compound; symmetry; case; functional; remark; result; experimental value
trigonal GeSi11; No. 156; on the lattice of SnSi11; DFT-PBEsol; -; "elastic stiffness constant C33 170.1 GPa; elastic stiffness constant C44 53.77 GPa; ν (Hill average) 0.194; polycrystalline longitudinal elastic wave velocity vl 7.886 km s⁻¹; transverse sound velocity vt of the polycrystalline aggregate 4.858 km s⁻¹; θD from elastic constants 577.9 K"; -
rhombohedral InAlO3; No. 161; -; DFT-PBE; -; "crystallographic density Dx 5.977 g/cm3; ⟨dNN⟩ 1.951 Å; a-axis lattice constant 5.199 Å; lattice parameter c 13.52 Å; average distance from the In site to its 6 nearest neighbors 2.214 Å"; -
monoclinic ordered Ge1.5Si1.5N4; No. 9; +2% biaxial strain in the (100) plane; HSE06@PBE; -; calculated Eg^dir 4.433 eV; -
trigonal Ti2Nb4C3; No. 164; -; PET-OMat-S (machine-learned potential); -; wavenumber of the lowest-lying optical phonon at the Brillouin zone centre (negative if imaginary) 43.81 cm-1; -
Cd3Se2Te; Cmc21; +2% biaxial strain in the (010) plane; WC; -; calculated band-gap energy 0.20 eV; -
tetragonal SnGe4Se2Te3; No. 107; -; PET-OMat-S (machine-learned potential); without LO-TO splitting; highest optical phonon frequency at Γ 199 cm-1; -
rhombohedral Co4AgPdSn2; No. 160; -; DFT-PBEsol; -; "crystallographic density Dx 10.07 g/cm3; ⟨dNN⟩ 2.566 Å; a-axis lattice constant 4.330 Å; lattice parameter c 20.95 Å; average distance from the Co site to the atoms in its nearest-neighbour shell 2.738 Å"; -
trigonal GeBi3SbSe7; No. 156; -; DFT (LDA); without LO-TO splitting; highest optical phonon frequency at Γ 200 cm-1; -
In4SbP3; P-43m; -; DFT-r2SCAN; -; "Voigt–Reuss–Hill shear modulus 30.54 GPa; aggregate Young's modulus Y (VRH) 78.57 GPa; elastic stiffness constant C11 88.32 GPa; elastic stiffness constant C12 47.75 GPa; elastic stiffness constant C44 40.18 GPa"; -
trigonal ordered Sn0.5Ge0.25Si0.25; No. 156; -; DFT-PBE; -; mean density of states in a window of roughly ±0.2 eV centred on EF 0.252 states/eV per atom; -
orthorhombic BaVO2S; No. 25; +2.25% uniaxial strain along [010], other dimensions held; rev-vdW-DF2; -; calculated band-gap energy 0.00 eV; -
tetragonal strontium titanate (SrTiO3); No. 99; -; rigid-ion Morse (force field); doubtful; mean atomic volume 12.1 Å³/atom; SrTiO3 (Pm-3m): volume = 11.85 Å³/atom (diffraction)
cubic MoNiSi; No. 216; -; DFT (LDA); -; E_f -0.02 eV atom⁻¹; -
orthorhombic zinc orthostannate (Zn2SnO4); No. 55; +0.5% biaxial strain in the (001) plane; DFT-r2SCAN; -; "strain-induced change in total energy 0.458 meV per atom; avg. in-plane stress (+ = tension) 1.362 GPa"; -
orthorhombic HfTiN; No. 65; -3% uniaxial strain along [010], other dimensions held; DFT-PBEsol; -; "mean density of states in a window of roughly ±0.2 eV centred on EF 0.444 states/eV per atom; strain-induced change in total energy 17.57 meV per atom; tension-positive uniaxial stress -14.41 GPa"; -
rhombohedral MgIn2TiS6; No. 146; on the lattice of MgBi2TiS6; AM05; -; calculated Eg^dir 1.078 eV; -
trigonal NbSiC2; No. 156; -; PW91; doubtful: it includes the strain energy of another functional's geometry; E_f 0.03 eV atom⁻¹; -
monoclinic ordered Hf0.5Ti0.5O2; No. 8; -; MACE-MPA-0 (machine-learned potential); -; energy measured from that of the C2/m ordering with an unlike-pair fraction of 25% -6.812 meV per atom; -
orthorhombic ordered Sn0.5Ge0.5; No. 25; -1% uniaxial strain along [010]; DFT-PBE; -; mean atomic volume 29.8 Å³/atom; -
1T-NiTe2; P-3m1; -; PBE+D3(BJ); -; calculated band-gap energy 0.00 eV; band gap = 0 eV (a metal, no gap)
monoclinic TiTa4VC4; No. 12; -1% biaxial strain in the (001) plane; DFT-PBEsol; -; mean atomic volume 11.8 Å³/atom; -
monoclinic InScAlN3; No. 4; -; DFT-PBE; -; hole conductivity effective mass (directional harmonic mean) 1.786 mₑ; -
Cd2Sn2C3; R3m; -; DFT-PBEsol; -; mean density of states in a window of roughly ±0.2 eV centred on EF 0.206 states/eV per atom; -
trigonal Ge2Au2Te5; No. 164; P-3m1 order with 29% unlike pairs; rVV10; -; "a-axis lattice constant 4.266 Å; lattice parameter c 15.51 Å; crystallographic density Dx 7.994 g/cm3; ⟨dNN⟩ 2.955 Å"; -
orthorhombic InAuO; No. 67; -; DFT-PBE; -; mean atomic volume 21.6 Å³/atom; -
KTaO3; Pm-3m; -; DFT-PBEsol; -; maximum phonon frequency at Γ (simulation cell) 919.3 cm-1; -
rhombohedral Al4NPSb2; No. 160; at 1 GPa; DFT-r2SCAN; -; (V − V0)/V0 -1.370 %; -
monoclinic WTi3O8; No. 12; +2% biaxial strain in the (001) plane; AM05; -; calculated band-gap energy 0.00 eV; -
cubic manganese ditelluride (MnTe2); No. 205; -; revPBE; -; "mean density of states in a window of roughly ±0.4 eV centred on EF 0.572 states/eV per atom; degree of spin polarisation around EF -3.42 %; largest single-site spin moment (m_max) 3.914 μB"; ordered moment = 5 μB (cubic, for Mn, 4.2 K)
hexagonal LiTaF3; No. 194; -; DFT-r2SCAN; -; E_f -2.05 eV atom⁻¹; -
monoclinic Sn5Ge7; No. 5; +1.5% biaxial strain in the (010) plane; DFT-PBEsol; -; mean atomic volume 24.7 Å³/atom; -
cubic BaAl2; No. 227; -; DFT-PBEsol; -; wavenumber of the lowest-lying optical phonon at the Brillouin zone centre (negative if imaginary) 96.42 cm-1; -